Cu2O (Pn-3m), at 20 GPa by GW (G0W0@PBE) => calculated smallest direct gap 0.659 eV; vs experimental value: Cu2O (cuprite, Pn-3m) at ambient pressure: band gap = 2.06 eV
rock-salt SrS (Fm-3m), at 8 GPa by HSE06@PBE => calculated smallest direct gap 3.685 eV; vs experimental value: SrS (NaCl type, Fm-3m) at ambient pressure: smallest direct gap = 4.83 eV (single crystal, 2 K, direct gap at X point)
AlAs, biaxially strained by -1% in the (111) plane by B3LYP => calculated smallest direct gap 3.501 eV; vs experimental value: unstrained AlAs (F-43m): smallest direct gap = 3.13 eV (Gamma-Gamma)
hexagonal La2O2S (P-3m1), at 8 GPa by mBJ => calculated smallest direct gap 4.324 eV
cubic Rb2Se, biaxially strained by +0.75% in the (001) plane by HSE06@PBE => calculated smallest direct gap 2.914 eV
BeHgS2 (P3m1) by PBEsol => calculated smallest direct gap 0.758 eV
AgNCO (R3m, #160) by HSE06@PBE => calculated smallest direct gap 3.370 eV
Al2InAs3 (I-4m2, #119), at the lattice parameters of GaAl2As3 by PBE => calculated smallest direct gap 1.265 eV
2H-SnS2 (P-3m1, #164), -0.75% [1-100] uniaxial strain by GW (G0W0@PBE) => calculated smallest direct gap 2.534 eV; vs experimental value: unstrained SnS2 (CdI2 type (C6), P-3m1): smallest direct gap = 2.88 eV (direct transition, optical absorption)
zinc-blende ZnS by GW (G0W0@PBEsol) => calculated smallest direct gap 3.380 eV; vs experimental value: band gap = 3.54 eV (sphalerite, 298 K)
ZrLi2N2 (P-3m1, #164), biaxially strained by +0.8% in the (0001) plane by HSE06@PBE => calculated smallest direct gap 3.775 eV
HgNa2S2 (I4/mmm, #139) by r2SCAN => calculated smallest direct gap 2.157 eV
alpha-GeTe, under 4 GPa pressure by r2SCAN => calculated smallest direct gap 0.423 eV
gamma-Mg2SiO4 by PBEsol => calculated smallest direct gap 4.934 eV; vs experimental value: Mg2SiO4 (forsterite, Pnma): band gap = 8.4 eV (single crystal)
InLiSe2 (R-3m, #166) by revPBE => calculated smallest direct gap 1.149 eV; vs experimental value: InLiSe2 (Pna21): band gap = 2.8 eV (295 K, optical absorption)
rhombohedral NbKO3 (R3m, #160), under 4 GPa pressure by HSE06@PBE => calculated smallest direct gap 4.631 eV
anatase TiO2, biaxially strained by +2% in the (001) plane by PBEsol => calculated smallest direct gap 2.311 eV; vs experimental value: unstrained TiO2 (anatase, I41/amd): smallest direct gap = 3.98 eV (experiment quoted from earlier work)
zinc-blende BP (F-43m, #216), biaxially strained by -1.5% in the (111) plane by PBE0 => calculated smallest direct gap 4.860 eV; vs experimental value: BP (F-43m): smallest direct gap = 4.25 eV (film, photo- and electroreflectance)
KTaO3 (Pm-3m) by LDA (VWN) => calculated smallest direct gap 2.675 eV; vs experimental value: smallest direct gap = 4.35 eV (single crystal, spectroscopic ellipsometry)
Ta2CaO6 (P-31m, #162) by HSE06@PBE => calculated smallest direct gap 6.076 eV
AlGaO3 (R3m, #160), biaxially strained by +0.5% in the (0001) plane by HSE06@PBE => calculated smallest direct gap 3.613 eV; vs experimental value: AlGaO3 (alloy, R-3c): band gap = 6.45 eV (film, XPS energy-loss onset)
rock-salt CaSe (Fm-3m) by HSE06 => calculated smallest direct gap 4.024 eV; vs experimental value: smallest direct gap = 4.9 eV
chalcopyrite-type LiPN2 by r2SCAN => calculated smallest direct gap 5.164 eV
NaLi2As (Fm-3m) by LDA => calculated smallest direct gap 1.766 eV